First-principles data

LiSrAs (space group P63/mmc) by r²SCAN => atomic volume 23.7 Å³ per atom [measured: LiSrAs (Pnma): volume 23.13 Å³/atom (295 K, diffraction)]
Zr3PtGa5 (space group P-62m) by rev-vdW-DF2 => atomic volume 17.5 Å³ per atom
open-framework Si (Si24) (space group Cmcm), +1.6% uniaxial strain along [010] by LDA => atomic volume 21.4 Å³ per atom [measured: unstrained Si (Fd-3m): volume 20.02 Å³/atom (300 K, diffraction)]
Co2HfSi2 (space group Fmmm) by r²SCAN => atomic volume 13.1 Å³ per atom
HZO (space group P-4m2), pressure: 5 GPa by PET-MAD-S 1.6 (machine-learned potential) => atomic volume 10.9 Å³ per atom
Cd<sub>2</sub>Al (space group Cmmm) by HISS => atomic volume 20.4 Å³ per atom
In<sub>7</sub>As<sub>6</sub>Sb (space group R3m) by GGA-PBEsol => atomic volume 29.1 Å³ per atom
ZrTiPd (space group P4/nmm), ε<sub>biax</sub> = +1.6% in the (001) plane by rev-vdW-DF2 => atomic volume 18.0 Å³ per atom